hexagonal tantalum titanium nitride TaTi2N3 in P63mc, #186 was studied in PBEsol, where its elastic stiffness c33 equals 351.8 GPa, its elastic stiffness c44 equals 24.84 GPa, its polycrystalline Poisson's ratio ν (Hill average) equals 0.411, its vL (polycrystal) equals 6.256 km/s, its isotropic aggregate VS equals 2.434 km/s and its Debye temperature from elastic constants equals 357.3 K.

Within HSE06, tetragonal SrPd2SiP in I4mm, #107 is found to have an elastic stiffness c33 of 169.2 GPa, an elastic stiffness c44 of 63.48 GPa, a polycrystalline Poisson's ratio ν (Hill average) of 0.313, a vL (polycrystal) of 5.080 km/s, an isotropic aggregate VS of 2.650 km/s and a Debye temperature from elastic constants of 337.7 K.

trigonal potassium iridium sulfide KIrS2 in P-3m1, #164 was studied in LDA, where its elastic stiffness c33 equals 129.0 GPa, its elastic stiffness c44 equals 38.92 GPa, its polycrystalline Poisson's ratio ν (Hill average) equals 0.279, its vL (polycrystal) equals 4.886 km/s, its isotropic aggregate VS equals 2.706 km/s and its Debye temperature from elastic constants equals 334.4 K.

Within PBEsol, rhombohedral intermetallic RuAl in R-3m, #166 is found to have an elastic stiffness c33 of 404.9 GPa, an elastic stiffness c44 of 104.5 GPa, a polycrystalline Poisson's ratio ν (Hill average) of 0.278, a vL (polycrystal) of 6.816 km/s, an isotropic aggregate VS of 3.779 km/s and a Debye temperature from elastic constants of 530.5 K. Measurements on RuAl (Pm-3m) find a Poisson's ratio of 0.28 (polycrystal, experimental column of Table 8).

rhombohedral B5Al2P4As3 in R3m, #160 was studied in PBEsol, where its elastic stiffness c33 equals 285.0 GPa, its elastic stiffness c44 equals 40.44 GPa, its polycrystalline Poisson's ratio ν (Hill average) equals 0.273, its empirical-model Hv equals 9.121 GPa, its vL (polycrystal) equals 7.229 km/s and its isotropic aggregate VS equals 4.037 km/s.

hexagonal intermetallic CaCu2Au3 in P6/mmm, #191 was studied in PBEsol, where its elastic stiffness c33 equals 202.0 GPa, its elastic stiffness c44 equals 44.40 GPa, its direction-averaged Drude plasma frequency equals 5.598 eV, its ab-plane unscreened plasma frequency equals 4.657 eV, its Drude plasma frequency for light polarized along c equals 7.115 eV and its direction-averaged resistivity scaling figure of merit (ρ0λ) equals 13.18 10⁻¹⁶ Ω m².

Within PBEsol, Mg3Ir2RhSn3 in P-62m is found to have an elastic stiffness c33 of 123.1 GPa, an elastic stiffness c44 of 59.11 GPa, a polycrystalline Poisson's ratio ν (Hill average) of 0.314, a vL (polycrystal) of 4.437 km/s, an isotropic aggregate VS of 2.310 km/s and a Debye temperature from elastic constants of 295.5 K.

hexagonal intermetallic Li5Pt in P-62m, #189 was studied in vdW-DF3-opt2, where its elastic stiffness c33 equals 77.76 GPa, its elastic stiffness c44 equals 13.34 GPa, its polycrystalline Poisson's ratio ν (Hill average) equals 0.321, its vL (polycrystal) equals 3.499 km/s, its isotropic aggregate VS equals 1.795 km/s and its Debye temperature from elastic constants equals 242.6 K.

LuTi2InC in P4/mmm was studied in SOGGA, where its elastic stiffness c33 equals 286.3 GPa, its elastic stiffness c44 equals 77.26 GPa, its polycrystalline Poisson's ratio ν (Hill average) equals 0.207, its vL (polycrystal) equals 5.747 km/s, its isotropic aggregate VS equals 3.493 km/s and its Debye temperature from elastic constants equals 450.2 K.

TaW2ReP4 in P-6m2 was studied in PBEsol, where its elastic stiffness c33 equals 508.8 GPa, its elastic stiffness c44 equals 186.1 GPa, its polycrystalline Poisson's ratio ν (Hill average) equals 0.277, its vL (polycrystal) equals 5.852 km/s, its isotropic aggregate VS equals 3.250 km/s and its Debye temperature from elastic constants equals 442.6 K.

hexagonal intermetallic HfPd2Zn in P63/mmc, #194 was studied in PBEsol, where its elastic stiffness c33 equals 261.2 GPa, its elastic stiffness c44 equals 39.01 GPa, its polycrystalline Poisson's ratio ν (Hill average) equals 0.365, its vL (polycrystal) equals 4.458 km/s, its isotropic aggregate VS equals 2.052 km/s and its Debye temperature from elastic constants equals 270.9 K.

Within PBEsol, tetragonal yttrium vanadium germanide YV2Ge2 in I4/mmm, #139 is found to have an elastic stiffness c33 of 259.4 GPa, an elastic stiffness c44 of 98.24 GPa and a polycrystalline Poisson's ratio ν (Hill average) of 0.320.